Ge2SnS2Se [P3m1] was studied in DFT (LDA) (remark: without LO-TO splitting), where its top zone-centre optical mode equals 255 1/cm. MoPd [Pmma] was studied in PET-OMAD-S (machine-learned potential) (remark: without LO-TO splitting), where its top zone-centre optical mode equals 221 1/cm. Within hybrid DFT (HSE06), Ca2Au [Cmce] (-1% [100] uniaxial strain) (remark: without LO-TO splitting) is found to have a top zone-centre optical mode of 173 1/cm. ilmenite-type MgGeO3 [R-3] was studied in r²SCAN+D3(BJ)-ATM (remark: without LO-TO splitting), where its top zone-centre optical mode equals 719 1/cm. As measured, MgGeO3 (R-3) has a highest zone-centre phonon of 719 cm⁻¹ (powder, 293 K, Raman spectroscopy). Within DFT (r2SCAN), Ruddlesden-Popper Ba2SnO4 [I4/mmm] (-1.6% biaxial strain in the (001) plane) (remark: without LO-TO splitting) is found to have a top zone-centre optical mode of 667 1/cm. Within DFT-PBEsol, ScInN2 [R3m] (+1.5% uniaxial strain along [0001], other dimensions held) (remark: without LO-TO splitting) is found to have a top zone-centre optical mode of 573 1/cm. AuGeBi [P3m1] was studied in DFT (r2SCAN) (remark: without LO-TO splitting), where its top zone-centre optical mode equals 159 1/cm. TaMo2S5Se [P3m1] was studied in rVV10 (remark: without LO-TO splitting), where its top zone-centre optical mode equals 428 1/cm. Rb2NaHgF6 [Fm-3m] was studied in PET-MAD-S 1.6 (machine-learned potential) (remark: without LO-TO splitting), where its top zone-centre optical mode equals 486 1/cm. Within DFT (r2SCAN), Mg3NSb [Pm-3m] (remark: without LO-TO splitting) is found to have a top zone-centre optical mode of 461 1/cm. Within r²SCAN+D3(BJ), In3GaSe3S [Cm] (at 4 GPa) (remark: without LO-TO splitting) is found to have a top zone-centre optical mode of 307 1/cm. chalcopyrite AgAlTe2 (at 8 GPa) was studied in DFT-PBEsol (remark: without LO-TO splitting), where its top zone-centre optical mode equals 359 1/cm. Within hybrid DFT (HSE06), cubic perovskite SrFeO3 [Pm-3m] ((110)-plane biaxial strain: +1.5%) (remark: without LO-TO splitting) is found to have a top zone-centre optical mode of 526 1/cm. In experiments on unstrained SrFeO3 (cubic perovskite, Pm-3m), the highest zone-centre phonon is 559 cm⁻¹ (300 K, far-infrared ellipsometry). SrAlO3 [Pm-3m] (sheared by +1.5% between the [110] and [001] axes) was studied in hybrid DFT (HSE06) (remark: without LO-TO splitting), where its top zone-centre optical mode equals 629 1/cm. Within HSE03, B2 NiAl (remark: without LO-TO splitting) is found to have a top zone-centre optical mode of 291 1/cm. GaAl2BN4 [Pm] was studied in PET-OMAD-S (machine-learned potential) (remark: without LO-TO splitting), where its top zone-centre optical mode equals 887 1/cm.